Within PBEsol+DMFT at 600 K with a fixed double counting, Sn$_3$AlMn$_2$Si$_3$ (Cmcm) (double counting: fixed, bands: pbesol, kelvin: 600) is found to have a magnetic-ion contribution to the states at the poorer edge of the DMFT gap (0 if there is no gap or a wide band sets it) of 0.00 %.
Within r²SCAN, InRuO4 (P2/c) is found to have an elastic shear modulus of 75 GPa and a Young's modulus of 199 GPa.
Within r²SCAN, the (331) surface of FeNi2Zn (Fm-3m) is found to have a work function φ of 4.63 eV.
ZnPdIrRuNiY (P2$_1$/c) was studied in r²SCAN, where its net magnetic moment μ equals 0.00 Bohr magnetons per atom.
Zn2MoTc2N6 (Cm) was studied in HSE06, where its computed minimum direct band gap equals 0.67 eV.
Within r2SCAN+rVV10, chlorargyrite (silver chloride) is found to have a V/N of 20.8 Å^3/atom. Experiment gives AgCl (Fm-3m) a volume of 21.33 Å³/atom (diffraction).
Ni$_4$Co$_3$ (I4/mmm) was studied in r²SCAN, where its E(lowest collinear) − E(spin spiral) equals 0.0 meV per magnetic atom, its deviation from collinearity of the nearest mutually rotated spins in the spin spiral equals 0.00 degrees and its twist rate of the spin spiral equals 0 ° per nm.
Within r²SCAN, IrAuO$_4$ (C2/c) is found to have a ρ$_{calc}$ of 7.74 g/cc, a signed distance to the hull of all other phases (positive above) of 228 meV/atom and an E$_{coh}$ per atom of 3.96 eV per atom.
ZnCo3N4 (P-43m) was studied in r²SCAN (remark: the magnetic order is undecided), where its maximum local magnetic moment equals 1.70 Bohr magnetons, its magnetisation μ$_{0M}$ equals 0.00 T, its spin polarization ratio at the Fermi energy (absolute value) equals 0.00 % and its E(lowest non-FM order) − E(FM) equals -41 meV per magnetic atom.
Within HSE06, LaMn3AlN4 (I41/a) is found to have an enthalpy of formation of -0.88 eV per atom.
Within r2SCAN+rVV10, RuO$_3$ (ruthenium trioxide) (R$\bar{3}$c) (remark: the magnetic order is undecided) is found to have a maximum local magnetic moment of 0.58 Bohr magnetons, a magnetisation μ$_{0M}$ of 0.00 T, a spin polarization ratio at the Fermi energy (absolute value) of 0.00 % and an E(lowest non-FM order) − E(FM) of -3 meV per magnetic atom.
La2MoO6 (I-42m) was studied in SCAN, where its V/N equals 16.4 Å^3/atom. Experiment gives La2MoO6 (I-42m) a volume of 14.85 Å³/atom (diffraction).